Computed values

TiRh (space group P4/mmm), -1% biaxial strain in the (001) plane by CHGNet 0.3.0 (machine-learned potential) -> volume 15.0 Å^3/atom [experimental value: unstrained TiRh (P4/mmm): volume = 14.95 Å³/atom (diffraction)]
CoRuAs (space group F-43m) by MS-B86bl -> volume 14.1 Å^3/atom
TiCu2Al (space group P4/mmm), P4/mmm order with 33% unlike pairs by SevenNet-l3i5 (machine-learned potential) -> volume 13.8 Å^3/atom [experimental value: TiCu2Al (Fm-3m): volume = 13.66 Å³/atom (diffraction)]
MgYCu4 (space group F-43m) by MS-PBEl -> volume 15.4 Å^3/atom
AlMo5 (space group Cmmm) by HISS -> volume 15.2 Å^3/atom
PdCoPt4 (space group Pmmm) by GAM (remark: doubtful) -> volume 15.2 Å^3/atom
rock salt indium monophosphide (space group Fm-3m), +1.6% uniaxial strain along [110] by DFT-PBEsol -> volume 20.4 Å^3/atom [experimental value: unstrained InP (F-43m): volume = 25.03 Å³/atom (diffraction)]
MnPt7Si2 (space group I4/mmm), -1% uniaxial strain along [001] by PET-OMat-S (machine-learned potential) -> volume 15.5 Å^3/atom